Calculated properties

## V5W2 in R-3m
PET-MAD-S 1.6 (machine-learned potential) results
atomic volume: 14 Å³/atom

## Zr2Co2Cu in C2/c, no. 15
EAM (force field) results
remark: doubtful: it relaxed to a cell whose proportions differ from the given one's by over 8%
bulk modulus K: 137 GPa

## NpPt2Ge2 in I4/mmm, no. 139
BEEF-vdW results
remark: not the ground state; doubtful: the run may have ended in a false, metastable or unconverged electronic or spin state
net magnetization: 0.8 μ_B/atom

## 1T-TiS2 in P-3m1, no. 164
DFT (LDA) results
atomic volume: 17 Å³/atom
experiment: volume = 19.14 Å³/atom (diffraction)

## Cs2IrF6 in Fm-3m, no. 225
DFT (LDA) results
remark: doubtful: it includes the strain energy of another functional's geometry
formation energy from the elements: -2.5 eV per atom

## 4H hexagonal Ag
DFT-r2SCAN results
atomic volume: 17 Å³/atom
experiment: volume = 18.04 Å³/atom (diffraction)

## IrIn2 in Fm-3m, no. 225
DFT-HSE06 results
calculated energy gap: 0.0 eV

## Fe3Ga2Si4 in Cmcm, no. 63
DFT-PBEsol results
remark: without LO-TO splitting
highest optical phonon frequency at Γ: 466 1/cm

## CuCdHgGaS4 in I-4
DFT-r2SCAN results
atomic volume: 22 Å³/atom

## Y2SiGe in Amm2, no. 38
MACE-MPA-0 (machine-learned potential) results
formation energy from the elements: -0.9 eV per atom

## V3PtB4 in Pmmm
DFT-r2SCAN results
density of states within about 0.2 eV of the Fermi energy: 0.750 states/eV per atom

## MgMnRh2 in Fm-3m, no. 225, same cell size and shape as MgTaRh2
BLYP results
net magnetization: 1.0 μ_B/atom